Computed values

According to bond-order (force field), CdZn2Te3 (Imm2, orthorhombic) has a G_Hill of 21.08 GPa, a Young's modulus E in the Hill approximation of 55.30 GPa, a VRH Poisson's ratio of 0.311, a vL (polycrystal) of 3.616 km s⁻¹, a transverse elastic wave velocity in the polycrystal of 1.892 km s⁻¹ and a θD from elastic constants of 204.1 K.
At the DFT (r2SCAN) level, the (110) surface plane of AuCu (Pm-3m, cubic) (10.8-Å-thick slab) shows an electronic density of states near the Fermi level (within about 0.2 eV) of 0.320 states/eV per atom.
At the DFT (r2SCAN) level, the (100) surface plane of ScCoNiGe2 (I-4m2, tetragonal) (5.7-Å-thick slab) (remark: doubtful) shows a work function Φ of 4.13 eV.
According to DFT (r2SCAN), the (0001) surface plane of CaAu3Zn3 (P63/m, hexagonal) (10.5-Å-thick slab) (remark: doubtful) has an electronic density of states near the Fermi level (within about 0.2 eV) of 0.293 states/eV per atom.
According to DFT (r2SCAN), a Sb atom occupying a Te lattice site in Cu2CdSiS2Te2 (C2, monoclinic) (substituted fraction x = 1/8) has a substitution energy E_sub of 1.12 eV.
At the r2SCAN+D3(BJ)-ATM level, the (001) surface plane of KCuS (Pnma, orthorhombic) (9.3-Å-thick slab) shows a valence band maximum below the vacuum level of 3.63 eV.
According to hybrid DFT (HSE06), a slab cut parallel to the (10-10) plane of Mg3RhCu2In3 (thickness ≈ 13 Å, indices referred to the ordered cell, Hg substituted for the outermost In) has a work function Φ of 4.04 eV.
At the DFT (r2SCAN) level, Nb4C2SiGe (P-6m2) shows a lattice parameter a of 3.248 Å and a lattice constant c of 12.38 Å.
At the HSE06+BSE level, an ultrathin sheet of Pt3NiO8 (R-3m, rhombohedral) (1L) shows a binding energy Eb of the lowest-energy direct exciton of 1.122 eV and an excitation energy of the lowest-lying bright excitonic state of 1.370 eV.
According to N12, Tl substituting for Cd in Cd2HgO3 (R-3m) (1 in 8) has a substitution energy E_sub of 0.85 eV.
Measurements on Cd0.5Zn0.5S0.5Se0.5 (wurtzite, P63mc) find a band gap of 2.45 eV (film, 300 K, optical transmission). At the vdW-DF-cx level, the (010) surface plane of CdZnSSe (Pm, monoclinic) (6.0-Å-thick slab) shows a theoretical Eg (direct) of 2.309 eV.
According to DFT-PBEsol, a Cr atom occupying a Ni lattice site in VNi3Se4 (P-43m, cubic) (substituted fraction x = 1/12) has an electronic density of states near the Fermi level (within about 0.4 eV) of 0.789 states/eV per atom, a spin polarization near the Fermi level of -3.90 %, a net spin magnetisation per cell of 0.249 Bohr magnetons and a highest spin magnetic moment among all atomic sites of 1.504 Bohr magnetons.
At the HSE06+D3(BJ) level, TiTe2 (R-3m) shows an electronic density of states near the Fermi level (within about 0.2 eV) of 0.287 states/eV per atom and an avg. Fermi velocity vF of 4.828 10⁵ m/s.
At the PET-OMat-S (machine-learned potential) level, B2InP2As (Pmm2, orthorhombic) shows an atomic volume of 16.5 A^3/atom.
According to hybrid DFT (HSE06), the (010) surface plane of La2YRhPd2Sn3 (Amm2, orthorhombic) (13.1-Å-thick slab) has a work function Φ of 2.63 eV.
Experiment gives Lu2Si2O7 (C2/m) an optical gap of 7.15 eV (10 K, exciton peak in synchrotron VUV luminescence excitation). At the rev-vdW-DF2 level, Lu2Si2O7 (P41212, tetragonal) shows a theoretical largest eigenvalue gap in the neighborhood of the Fermi level of 5.152 eV and a theoretical HOMO-LUMO gap of 5.152 eV.